DFT results

In the lab, HfN (Fm-3m) shows a volume of 11.53 Å³/atom (diffraction). We ran DFT-PBEsol on hafnium mononitride (space group F-43m) and found that its V/N is 14.4 Å³ per atom.
Experimentally, unstrained CdS (P63mc) has a volume of 25.12 Å³/atom (diffraction). We ran DFT (LDA) on wurtzite cadmium(II) sulfide (space group P63mc) (+1% biaxial strain in the (10-10) plane) and found that its V/N is 23.9 Å³ per atom.
When intermetallic LaIr3 (space group R-3m) is calculated with DFT-PBEsol, the formation energy is -0.49 eV atom⁻¹.
When potassium mercury nickel fluoride (KHg3NiF9) (space group P-6c2) is calculated with PBE+U, the formation energy is -1.98 eV atom⁻¹.
When ZrTi3NbN5 (space group I4mm) is calculated with DFT-PBE, the formation energy is -1.53 eV atom⁻¹.
Measurements on Fe0.5Ni0.5 (alloy, Fm-3m) find a saturation moment per atom of 1.56 μB (single crystal, 300 K, disordered, volume magnetization). We ran DFT-r2SCAN on L10 NiFe (space group P4/mmm) and found that its magnetization M is 1.74 μB/atom.
We ran PBE+D3(BJ) on SbScSe2Te (space group R3m) and found that its reciprocal of the direction-averaged inverse hole effective mass is 0.546 m_0.
We ran WC on BGaSb2 (space group R3m) (remark: doubtful: it includes the strain energy of another functional's geometry) and found that its formation energy is 0.30 eV atom⁻¹.
We ran DFT-PBEsol on GePdPt3Si3 (space group Pm) (at 16 GPa) and found that its V/N is 14.1 Å³ per atom.
We ran PET-OMat-S (machine-learned potential) on bismuth scandium nitride (BiScN2) (space group C2/m) (remark: without LO-TO splitting) and found that its highest phonon wavenumber at q = 0 (without LO–TO splitting) is 518 cm⁻¹.
We ran DFT-PBEsol on Nb2WMo2 (space group C2/m) (+2.4% uniaxial strain along [010], other dimensions held) and found that its average nearest-neighbor distance is 2.718 angstrom, its min. Mo–1NN distance is 2.683 angstrom and its distance from Mo to its farthest first-shell neighbor is 3.245 angstrom.
When TiTa (space group R-3m) is calculated with DFT-PBE, the density of states within about 0.2 eV of the Fermi energy is 1.488 states/eV per atom and the avg. Fermi velocity v_F is 4.180 10⁵ m/s.
We ran DFT (LDA) on intermetallic VZn3 (space group Pm-3m) (-3% biaxial strain in the (001) plane) and found that its density of states within about 0.2 eV of the Fermi energy is 0.443 states/eV per atom, its avg. Fermi velocity v_F is 3.814 10⁵ m/s, its energy relative to the unstrained structure is 18.88 meV atom⁻¹ and its ⟨σ_∥⟩ (tension positive) is -8.326 GPa.
When Mg4SnGeSi2N8 (space group P1) (-1% uniaxial strain along [001]) is calculated with DFT-PBEsol, the distance from N to its farthest first-shell neighbor is 2.109 angstrom and the average strain perpendicular to the loading direction is 0.327 %.
We ran MACE-MPA-0 (machine-learned potential) on titanium tungsten nitride (TiWN2) (space group R-3m) (remark: without LO-TO splitting) and found that its highest phonon wavenumber at q = 0 (without LO–TO splitting) is 463 cm⁻¹.
When La4O4SSe (space group P2/m) is calculated with DFT-PBE, the formation energy is -3.20 eV atom⁻¹.